First-principles data

Compound  Symmetry  Case  Theory  Remark  Result  expt.
W₄S₃Se₅  P3m1, No. 156  -1.5% biaxial strain in the (0001) plane  GFN1-xTB (tight binding)  -  cell volume per atom 18 Å³ per atom  -
HfMg₂SiO₆  R3, No. 146  -  PBEsol  -  lowest Γ-point phonon frequency excluding acoustic modes (imaginary reported as negative) 181.9 1/cm  -
Mg₃Li₂As₂Te  P4/mmm, No. 123  -  PET-OMAD-S (machine-learned potential)  without LO-TO splitting  highest Γ-point phonon frequency 381 1/cm  -
zinc-blende InAs  F-43m  -1% biaxial strain in the (001) plane  SevenNet-l3i5+D3(BJ) (machine-learned potential)  without LO-TO splitting  highest Γ-point phonon frequency 204 1/cm  unstrained InAs (F-43m): highest zone-centre phonon 221.8 cm⁻¹ (polycrystal, 295 K, micro-Raman)
epsilon-iron monosilicide  -  -  SevenNet-0 (machine-learned potential)  -  cell volume per atom 11 Å³ per atom  -
LiBiO3  R-3c  -  PBE  -  electron band mass 0.46 m₀  -
GaInScN₃  P3m1, No. 156  -2.4% biaxial strain in the (10-10) plane  PBEsol  doubtful  direction-averaged hole mass m_h (harmonic mean) 0.663 m₀  -
VMo2CrN4  P-6m2  +5.4% shear strain between [11-20] and [0001]  rSCAN  -  calculated bandgap energy 0.0 eV  -